Simulation summary

Calculations on a neutral molybdenum antisite on the selenium site (next to 2 Mo and 1 Nb) in NbMoS2Se2 in P-1 (24 atoms/cell) with rVV10 (remark: doubtful: it relaxed to a cell whose proportions differ from the given one's by over 8%) yield a density of states within about 0.4 eV of the Fermi level of 0.448 states/eV per atom.

With HSEsol, we obtain for Li2ZrO3 in Cmmm a theoretical band gap of 5.06 eV. When Li2ZrO3 (C2/c) is measured, the smallest direct gap is 5.5 eV (powder, UV-vis diffuse reflectance).

With HSE06 hybrid DFT, we obtain for ordered YCd0.5Mg0.25Zn0.25AsO in I-42m a hole mass (harmonic mean over directions) of 0.381 m_e and an energy of mixing from Y2CdZnAs2O2 and Y2CdMgAs2O2 in the P-4m2 structure of 1.518 meV/atom.

With PBEsol+D3, we obtain for Ge substituting for Al (site 2 of 7) in Al7P3As4 in R3m (1 in 21) (remark: doubtful: it includes the strain energy of another functional's geometry) a substitution energy of 1.70 eV.

Calculations on an antimony-on-tin substitution in Co4Ga3Sn in R-3m (substituted fraction x = 1/4) with r2SCAN meta-GGA (remark: doubtful) yield a net spin moment of the cell of 10.25 μB.

With vdW-DF-cx, we obtain for Ag4Cu3 in C2/m a density of states within about 0.2 eV of the Fermi level of 0.274 states/eV per atom.

Calculations on the (11-20) surface plane of LiBeAs in P6_3mc (5.8 Å slab) with rev-vdW-DF2 yield a theoretical band gap of 0.55 eV.

Calculations on an aluminum-on-germanium substitution in Sc4GeS2 in P2_1/m (substituted fraction x = 1/4) with r2SCAN meta-GGA yield a lattice constant a of 3.690 Å, a lattice constant b of 12.30 Å, a lattice constant c of 6.307 Å, a mean distance from the doped site to its 6 nearest neighbours of 2.877 Å and a change in volume per atom of 0.670 %.

Calculations on the (0 1 0) surface plane of MgPb2SSe2 in Imm2 (8.8 Å slab) with DFT (PBEsol) yield an electron affinity of 3.58 eV.

With BEEF-vdW, we obtain for a lithium-on-zinc substitution in Rh4ZnGe2 in P4/mmm (substituted fraction x = 1/4) (remark: doubtful: it includes the strain energy of another functional's geometry) a substitution energy of -0.46 eV.

Calculations on TiMoAl2 in Imm2 with mBEEF (remark: doubtful: the average over energy may be far from the value at the Fermi level itself, and can even change the other way) yield a density of states within about 0.2 eV of the Fermi level of 0.691 states/eV per atom.

With DFT (PBEsol), we obtain for a silicon-on-germanium substitution in beta-MoGe2 (substituted fraction x = 1/18) a substitution energy of -0.43 eV.

With HSE06 hybrid DFT, we obtain for the (1 0 0) surface plane of La2Fe2O3S2 in I4/mmm (7.9 Å slab) (remark: doubtful: the run may have ended in a false, metastable or unconverged electronic or spin state) a density of states within about 0.2 eV of the Fermi level of 0.033 states/eV per atom, a spin polarisation near the Fermi level of -8.45 % and a largest spin moment on one atom of 3.354 μB.

Calculations on a nitrogen-on-oxygen substitution in Zr9Mo4O3 in P6_3/mmc (substituted fraction x = 1/6) with HSE06 hybrid DFT yield a density of states within about 0.4 eV of the Fermi level of 0.469 states/eV per atom.

Calculations on a free-standing 2D crystal of AsP5 with HSEsol (remark: doubtful) yield an electron affinity of 3.89 eV.

With r2SCAN meta-GGA, we obtain for a neutral fluorine-site vacancy in a sheet of ZrP2O6F2 (33 atoms/cell) (remark: doubtful) an ionization energy of 6.72 eV.

Calculations on a neutral native barium interstitial in Ba2TiSnO6 in Amm2 (30 atoms/cell) with HSE06 hybrid DFT yield a theoretical gap between filled and empty levels of 1.264 eV.

With M06, we obtain for orthorhombic MgSiN2 in Pna2_1 a theoretical widest gap near the Fermi level of 6.723 eV and a theoretical gap between filled and empty levels of 6.723 eV. Experiment gives it a band gap of 5.6 eV (wurtzite-type superstructure, orthorhombic, powder, X-ray absorption and emission spectroscopy).

With SCAN+rVV10, we obtain for a film with its surfaces parallel to the (10-10) planes of Hf6Sn2Ge (approximately 13 Å thick, indexed in the unit cell of the ordered structure) a theoretical band gap of 0.00 eV.

Calculations on the (1 0 0) surface plane of BaZnTiSe4 in P4/nbm (16.3 Å slab) with PET-OMat-S (machine-learned potential) yield a surface energy of 0.15 J/m².

Calculations on the (010) surface of Ni2Zr3Ge4 in C2/m (8.0 Å film) with HSEsol yield a density of states within about 0.2 eV of the Fermi level of 0.303 states/eV per atom.

With HSE06 hybrid DFT, we obtain for the (1 0 0) surface plane of Fr2MoOCl5 in I4mm (3.6 Å slab) a mean distance to the nearest neighbour of 2.504 Å, a distance between the film's outermost nuclei of 3.384 Å and a shortest distance between two atoms of 1.660 Å.

With N12, we obtain for YAlO3 in Pmc2_1 (remark: doubtful: it includes the strain energy of another functional's geometry) a formation energy of -3.26 eV per atom. Experiment gives YAlO3 (perovskite, Pnma) a formation enthalpy of -3.7589 eV/atom (298 K).

With r2SCAN+SOC, we obtain for Be substituting for In in InTe in Fm-3m (1 in 16) (remark: doubtful: it includes the strain energy of another functional's geometry) a substitution energy of 0.93 eV.

With r2SCAN meta-GGA, we obtain for CsHf2Br9 in P2/c a theoretical widest gap near the Fermi level of 3.466 eV and a theoretical gap between filled and empty levels of 3.466 eV.

Calculations on the (0 0 1) surface plane of Pt4Ag in C2/m (17.9 Å slab) with r2SCAN meta-GGA yield a mean distance to the nearest neighbour of 2.710 Å, a distance between the film's outermost nuclei of 16.51 Å and a shortest distance between two atoms of 2.638 Å.

Calculations on Ta5NbC3Se6 in Cm with rVV10 yield a formation energy of -0.74 eV per atom.

Calculations on In6GaAs7 in Cm with DFT (PBEsol) yield a theoretical gap between filled and empty levels of 0.000 eV.

Calculations on a neutral H interstitial in MgZn2Se2Te in P21 (24-atom cell) with r2SCAN meta-GGA yield a largest shift of a host atom of 0.896 Å.

With HSE06 hybrid DFT, we obtain for the (1 0 0) surface plane of Ti3Al in I4/mmm (5.9 Å slab) a work function of 3.77 eV.

With HSE06 hybrid DFT, we obtain for the (10-11) surface plane of Ti2Ni2Zn3 in R-3m (10.7 Å slab) a theoretical band gap of 0.00 eV.

With PET-OMat-S (machine-learned potential), we obtain for a copper-on-calcium substitution in CaTi2O4 in Cmcm (substituted fraction x = 1/6) a substitution energy of 4.23 eV.